AcHO (P4₂/mmc) by r2SCAN+D4 -> magnetization M 0.00 μB/atom
LiCaGa3 (R-3m) by r²SCAN -> formation energy from the elements -0.51 eV atom⁻¹
Te3O5F2 (P21) by r2SCAN+rVV10 -> volume 14.5 Å^3/atom
ScAg2 (I4/mmm) by r²SCAN -> minimum eigenvalue of the electron-phonon resistivity tensor ρe-ph at room temperature 8.99 micro-ohm cm, resistivity anisotropy ρ_max/ρ_min 1.10, r2SCAN electron-phonon resistivity at 77 K in the Ziman approximation 1.57 micro-ohm cm, r2SCAN phonon-limited TCR at room temperature 0.36 % per K, Drude relaxation time at room temperature (r2SCAN) 26.9 fs, r2SCAN plasma frequency 4.43 eV
CdGa₂Te₂Cl₄ (P2/m) by r2SCAN+rVV10 -> density 4.24 g/cm3, E_compound − E_competing phases 63 meV/atom, cohesive energy (E_coh) 2.96 eV atom⁻¹
ThP2S6 (P42/m) by HSE -> calculated minimum direct energy gap 3.65 eV
K₅Li₄Au (P3̄m1) by r²SCAN -> magnetization M 0.00 μB/atom
K₄HgP₂ (R3̄m) by r²SCAN -> high-frequency dielectric constant ε∞ 4.45
ScMgSn₂ (P4/mmm) by r²SCAN -> ρ(300 K) for 8 nm × 8 nm wire from r2SCAN 30.8 micro-ohm cm
B2 LuPd by r²SCAN -> ρ(300 K) for 8 nm × 8 nm wire from r2SCAN 14.0 micro-ohm cm
MgInSb (F4̄3m) by r²SCAN -> magnetization M 0.00 μB/atom
ScGeS₃ (C2/m) by HSE -> calculated energy band gap 1.67 eV
NaAgSc₂O₄ (P3̄m1) by r2SCAN+rVV10 -> formation energy from the elements -2.85 eV atom⁻¹
Pt₂B (P6₃/mmc) by LDA -> attenuation length at a wavelength of 30.4 nm from time-dependent DFT 10.2 nm, attenuation length at a wavelength of 58.4 nm from time-dependent DFT 4.8 nm, R(30.4 nm) from TDDFT 2.86 %, R(58.4 nm) from TDDFT 30.4 %
LuCu₂Ga (Fm3̄m) by a learned potential, Reuss's bound at 300 K, on a structure that the potential relaxed and DFT didn't -> KR (300 K, MLIP) 100.3 GPa
NaY(O₂)₂ (Fddd) by an optimally tuned hybrid (PBE-based, with a spin-orbit correction) -> calculated optimally tuned hybrid-functional separation between the lowest direct gap and the fundamental gap 0.00 eV
CaMgIn (Pnma) by r²SCAN -> volume 27.5 Å^3/atom
Ca₂PdTiO₆ (C2/m) by r2SCAN, of the electrons alone, at long wavelengths -> RI 2.546, double refraction 0.474
demicheleite-(Cl) (BiSCl) (Pnma) by evGW0 -> calculated energy band gap 2.94 eV; vs experiment: band gap 1.89 eV (experimental value quoted from Springer Materials)
Sr₂Sn (Pnma) by r2SCAN+rVV10 -> magnetization M 0.00 μB/atom
Na3AuO (Pm-3m) by HSE -> volume 19.2 Å^3/atom
SrIn (Pm3̄m), wavelength: 532, thickness: 10 by PBEsol, from the optical spectrum -> free-carrier plasma frequency ωp 5.41 eV
LuHf₂Nb₃In₂ (P4/mmm) by r2SCAN+rVV10 -> volume 20.8 Å^3/atom
AgCdTeI (R3m) by r²SCAN -> optical dielectric constant calculated with r2SCAN 6.05